Calculated properties

| compound | space group | system | theory | remark | result | experiment |
|---|---|---|---|---|---|---|
| NiIn3 | P6_3/mmc | - | GGA-PBEsol | - | average DOS within approximately ±0.2 eV of the Fermi level 0.523 states/eV per atom; relative energy vs. the Immm polymorph 167.6 meV atom⁻¹ | - |
| MnO (manganese(II) oxide) | P4_2/mmc | - | GGA-PBE | not the ground state | average DOS within approximately ±0.2 eV of the Fermi level 0.529 states/eV per atom; average electron speed at the Fermi level 2.959 10⁵ m/s; spin polarisation of the electronic states near the Fermi level 16.74 %; maximum local spin moment 2.985 Bohr magnetons | MnO (Fm-3m): ordered moment 5 μB (for Mn, neutron diffraction) |
| PtNi3Si4 | Pm | ε_biax = -1.5% in the (001) plane | revPBE | - | average DOS within approximately ±0.2 eV of the Fermi level 0.317 states/eV per atom; strain energy E_s 5.549 meV atom⁻¹; mean biaxial stress (tension positive) -4.403 GPa | - |
| TaTiC2 | R-3m | - | GGA-PBEsol | - | average DOS within approximately ±0.2 eV of the Fermi level 0.302 states/eV per atom; average electron speed at the Fermi level 6.627 10⁵ m/s | - |
| FeF2 (iron(II) fluoride) | P4_2/mnm | - | LAK | - | average DOS within approximately ±0.2 eV of the Fermi level 0.408 states/eV per atom; spin polarisation of the electronic states near the Fermi level -100 %; maximum local spin moment 3.743 Bohr magnetons | ordered moment 4.05 μB (for Fe, at a low temperature) |
| InBSb2 | P-4m2 | uniaxial [001] strain of +3%, laterally clamped | GGA-PBE | doubtful | average DOS within approximately ±0.2 eV of the Fermi level 0.128 states/eV per atom | - |
| NbMoCSi | R3m | - | r²SCAN | - | average DOS within approximately ±0.2 eV of the Fermi level 0.821 states/eV per atom; average electron speed at the Fermi level 3.649 10⁵ m/s | - |
| CdZnO2 | R-3m | - | AM05 | doubtful | average DOS within approximately ±0.2 eV of the Fermi level 0.014 states/eV per atom | - |
| NiO (nickel oxide) | Fm-3m | ε_biax = -2.4% in the (001) plane | WC | doubtful | average DOS within approximately ±0.2 eV of the Fermi level 0.954 states/eV per atom; average electron speed at the Fermi level 4.077 10⁵ m/s | - |
| La2CdSiO6 | P4/mmm | cell parameters taken from La2CoSiO6 | WC | doubtful | average DOS within approximately ±0.2 eV of the Fermi level 0.103 states/eV per atom | - |
| FeIrNi2 | Fm-3m | - | r²SCAN | doubtful | average DOS within approximately ±0.2 eV of the Fermi level 1.314 states/eV per atom; average electron speed at the Fermi level 3.287 10⁵ m/s | - |
| AgCuCd | Imma | +1.5% uniaxial strain along [001] | PBE+SOC | - | average DOS within approximately ±0.2 eV of the Fermi level 0.349 states/eV per atom | - |
| NiAs-type MoN | P63/mmc | +4.5% shear strain between [0001] and [11-20] | GGA-PBEsol | - | average DOS within approximately ±0.2 eV of the Fermi level 0.469 states/eV per atom; average electron speed at the Fermi level 6.824 10⁵ m/s; strain energy E_s 18.64 meV atom⁻¹; tangential stress 13.39 GPa | - |
| NbNiCuAl | P4mm | - | LAK | - | average DOS within approximately ±0.2 eV of the Fermi level 0.740 states/eV per atom; average electron speed at the Fermi level 4.488 10⁵ m/s | - |
| ZrMoN2 | R-3m | - | LDA (VWN) | - | average DOS within approximately ±0.2 eV of the Fermi level 0.546 states/eV per atom; average electron speed at the Fermi level 4.791 10⁵ m/s | - |
| Bi2TeI2 | - | free-standing 2D crystal | DFT-LDA | - | average DOS within approximately ±0.2 eV of the Fermi level 0.553 states/eV per atom | - |